Compound & Symmetry & Case & Method & Remark & Result & observed \\
\hline
MoReTe4 & Cm, #8 & - & DFT (PBEsol) & - & N(E) within ~0.2 eV of E_F 0.417 states/eV per atom & - \\
Ca2Zn3O5 & R3m & - & MACE-MPA-0 (machine-learned potential) & - & wavenumber of the lowest-lying optical phonon at the Brillouin zone centre (negative if imaginary) 24.07 cm-1 & - \\
Na4AsBr & I4/mmm & -3% biaxial strain in the (001) plane & DFT (PBE) & - & cell parameter a 6.483 Å; c lattice constant 7.847 Å; crystal density 2.485 g/cc; avg. NN distance r_NN 3.017 Å; distance from arsenic to the closest atom in its first coordination shell 3.017 Å; longest As bond length in the first coordination shell 3.017 Å & - \\
Si3CSn2 & P3m1, #156 & - & r2SCAN+rVV10 & - & N(E) within ~0.2 eV of E_F 0.284 states/eV per atom & - \\
ZnSiO3 & R32 & +1.5% uniaxial strain along [11-20] & rigid-ion Morse (force field) & - & volume 9.0 Å^3/atom & unstrained ZnSiO3 (C2/c): volume = 11.05 Å³/atom (diffraction) \\
Zn5HgS6 & P3m1, #156 & - & PET-OMat-S (machine-learned potential) & - & wavenumber of the lowest-lying optical phonon at the Brillouin zone centre (negative if imaginary) 30.35 cm-1 & - \\
W2CuAl5 & P4/mmm, #123 & biaxial ε_∥ = -1.6%, (110) plane & DFT (PBE) & doubtful & strain along the (110) plane normal 0.544 % & - \\
orthorhombic TiNiSi & Pnma, #62 & uniaxial strain ∥ [010]: -1.5% & MACE-MPA-0 (machine-learned potential) & - & E(ε) − E(0) 1.406 meV/atom; σ (uniaxial, tension positive) -2.214 GPa & - \\